{"compound": "CsNaO (cesium sodium oxide)", "space_group": "P4/nmm", "method": "TPSS", "remark": "doubtful", "hole mass (harmonic mean over directions) [m_e]": 1.452}
{"compound": "VCo2Zn", "space_group": "P4/mmm", "method": "DFT (PBEsol)", "theoretical band gap [eV]": 0.00}
{"compound": "AuLaO2 (gold lanthanum oxide)", "space_group": "R-3m", "method": "optB88-vdW", "formation energy [eV/atom]": -2.40}
{"compound": "MoNb4CN4", "space_group": "P3m1", "method": "TASK", "density of states within about 0.2 eV of the Fermi level [states/eV per atom]": 0.214}
{"compound": "LiFeZrSnO6", "space_group": "R3", "method": "MACE-MPA-0 (machine-learned potential)", "remark": "not the ground state", "volume [Å³/atom]": 11.7}
{"compound": "SrMg2In", "space_group": "F-43m", "method": "vdW-DF3-opt2", "formation energy [eV/atom]": -0.21}
{"compound": "BaZnGeSi2", "space_group": "I-4m2", "method": "r2SCAN+SOC", "formation energy [eV/atom]": -0.22}
{"compound": "BaSeSO6", "space_group": "R3", "system": "biaxial ε∥ = +0.8%, (0001) plane", "method": "HSE06+D3", "volume [Å³/atom]": 23.1}
{"compound": "Hf2Ta2CN2", "space_group": "Imm2", "method": "PET-OMat-S (machine-learned potential)", "bulk modulus [GPa]": 243}
{"compound": "Li2LaAlO4 (lithium lanthanum aluminum oxide)", "space_group": "I-42m", "method": "DFT (PBEsol)", "bulk modulus [GPa]": 123}
{"compound": "4H-SnS2", "method": "r2SCAN+D3(BJ)", "lattice constant a [Å]": 3.658, "lattice constant c [Å]": 11.90, "density [g/cm³]": 4.403, "mean distance to the nearest neighbour [Å]": 2.569, "shortest distance from S to its first shell of neighbours [Å]": 2.568, "longest distance from S to its first shell of neighbours [Å]": 2.569, "experiment": "a = 3.65, c = 11.8 Å (berndtite-4H); SnS2 (α): density = 4.5 g/cm³"}
{"compound": "Hf3ZrN2", "space_group": "Amm2", "method": "HISS", "density of states within about 0.2 eV of the Fermi level [states/eV per atom]": 0.337}
{"compound": "V6GeSn5", "space_group": "P3m1", "method": "DFT-LDA", "remark": "doubtful", "density of states within about 0.4 eV of the Fermi level [states/eV per atom]": 0.867, "spin polarisation near the Fermi level [%]": -0.93, "largest spin moment on one atom [μB]": 1.414}
{"compound": "Al3PAs2", "space_group": "Imm2", "system": "biaxial ε∥ = +3%, (001) plane", "method": "PET-OMat-S (machine-learned potential)", "mean lattice thermal conductivity at 300 K [W/(m K)]": 38.91, "mean lattice thermal conductivity at 300 K with a single isotope of each element [W/(m K)]": 38.91}
{"compound": "CsLiZrF6", "space_group": "P312", "method": "r2SCAN meta-GGA", "formation energy [eV/atom]": -3.66}
{"compound": "SrO2", "space_group": "Immm", "method": "HSE06 hybrid DFT", "remark": "without LO-TO splitting", "highest zone-center phonon [cm-1]": 944, "experiment": "SrO2 (I4/mmm): highest zone-centre phonon = 865 cm⁻¹ (powder, Raman)"}